DFT results

Compound	Space group	Case	Functional	Remark	Result	experimental value
InAl3P3Sb	R3m	-	GFN1-xTB (tight binding)	without LO-TO splitting	highest optical phonon frequency at Γ 455 cm^-1	-
ordered Hf0.5Zr0.5SnO4	C2	-	SevenNet-l3i5 (machine-learned potential)	-	polycrystalline shear modulus in the Voigt-Reuss-Hill approximation 68.16 GPa; Hill Young's modulus E_H 179.1 GPa; largest normal-mode wavenumber at the simulation cell's Brillouin-zone center 687.2 cm^-1; mixing enthalpy with respect to C2/c ZrSnO4 and C2/c HfSnO4 0.489 meV/atom; ν_H 0.314; polycrystalline longitudinal sound velocity 5.812 km/s	-
MgZnO2	P4/mmm	-	PET-OMat-S (machine-learned potential)	-	volume 9.9 A^3/atom	-
RuMo3CN	Imm2	on the lattice of TiMo3CN	r²SCAN	-	DOS near E_F (about ±0.2 eV) 0.527 states/eV per atom; direction-averaged ω_p 3.441 eV; product of resistivity and electron mean free path, averaged over directions 15.10 10⁻¹⁶ Ω m²	-
BaLaNi2P2	P-3m1	-	r²SCAN	-	ΔE_f -1.09 eV per atom	-
Cs2TlInTe2	Pm	-	LDA	-	volume 41.6 A^3/atom	-
Ge2N2O	Cmc21	-	r2SCAN+D3(BJ)-ATM	without LO-TO splitting	highest optical phonon frequency at Γ 913 cm^-1	-
roquesite (CuInS2)	-	at 1.5 GPa	PBEsol0	-	theoretical minimum vertical band gap 1.829 eV	CuInS2 (I-42d) at ambient pressure: band gap 1.5 eV (optical absorption and thermoreflectance)
Ti3Nb2Au	P4/mmm	-	HSE06	doubtful: it includes the strain energy of another functional's geometry	ΔE_f -0.09 eV per atom	-
Ra4SrO5	I4/m	-	AM05	-	harmonic average of the effective mass of holes over crystal directions 0.905 m_e	-
alpha-Li2O	-	+6.75% shear strain between [001] and [110]	OFR2	-	E(ε) − E(0) 7.572 meV/atom; shearing stress (τ) 4.949 GPa	-
AlSiO3	P-31m	-	SevenNet-0 (machine-learned potential)	-	bulk modulus K 139 GPa	-
SnGe2C2	Imm2	-	LDA	-	volume 15.2 A^3/atom	-
SbAsO4	I41/a	-	PBEsol	-	average electronic part of the relative permittivity 6.307; polarization-averaged long-wavelength refractive index 2.511; n_e − n_o -0.048	-
Sr4PoS3	Pm-3m	-	B3PW91	-	theoretical VBM–CBM gap 3.40 eV	-
W4Pt	R-3m	-	PET-MAD-S 1.6 (machine-learned potential)	-	bulk modulus K 280 GPa	-
AgAlS2	P3m1	+2.25% shear strain between [0001] and [11-20]	vdW-DF3-opt2	-	E(ε) − E(0) 0.483 meV/atom; shearing stress (τ) 0.468 GPa	-
B4As3P	P-43m	-	RPA@r2SCAN	-	ΔE_f -0.23 eV per atom	-
TaReS3Te	P3m1	-	rVV10	-	lowest optical-branch frequency at the BZ center (negative for an imaginary mode) 20.39 cm^-1	-
Sn2Sb2Te5	P-3m1	-	LDA	-	single-crystal elastic constant C44 41.29 GPa; ν_H 0.235	-
In2Ga3P4Sb	R3m	-	HSE06	-	theoretical VBM–CBM gap 0.36 eV	-
Hf3WO8	Immm	-	r²SCAN	-	theoretical VBM–CBM gap 0.00 eV	-
NiAs-type ScTe	-	-1.5% uniaxial strain along [11-20]	r2SCAN+SOC	-	volume 25.5 A^3/atom	-
ordered In0.5Al0.5Y2Zn	R-3m	-	PBEsol	-	ΔE_f -0.43 eV per atom	-
CaCu5-type SrPt5	-	-1.2% biaxial strain in the (10-10) plane	WC	-	volume 18.2 A^3/atom	unstrained SrPt5 (P6/mmm): volume 18.35 Å³/atom (diffraction)
CaAuC2	Amm2	-	PBEsol	-	ν_H 0.281; polycrystalline longitudinal sound velocity 4.598 km/s; shear sound speed (polycrystalline) 2.538 km/s; elastic-constant Debye temperature T_D 345.1 K	-
Ca2Al2Se5	P-3m1	-	rev-vdW-DF2	-	ΔE_f -1.35 eV per atom	-
ordered Cu2HgSi0.5Ge0.5S4	Pm	-	HISS	-	volume 19.6 A^3/atom	-
Ca3Al4Sn2	P-62m	-	HSE06	-	theoretical VBM–CBM gap 0.00 eV	-
HfTaGaC	P-3m1	-	PBEsol	-	DOS near E_F (about ±0.2 eV) 0.279 states/eV per atom	-
CdAlB4	Immm	-	SevenNet-l3i5 (machine-learned potential)	-	lowest optical-branch frequency at the BZ center (negative for an imaginary mode) -307.2 cm^-1	-
3C-AlN	-	-	PBEsol	-	polycrystalline shear modulus in the Voigt-Reuss-Hill approximation 119.7 GPa; Hill Young's modulus E_H 299.8 GPa; single-crystal elastic constant C11 288.4 GPa; single-crystal elastic constant C12 158.9 GPa; single-crystal elastic constant C44 180.4 GPa; largest normal-mode wavenumber at the simulation cell's Brillouin-zone center 703.7 cm^-1	AlN (P63mc): shear modulus 131 GPa; AlN (hexagonal, P63mc): Young's modulus 350 GPa (ceramic)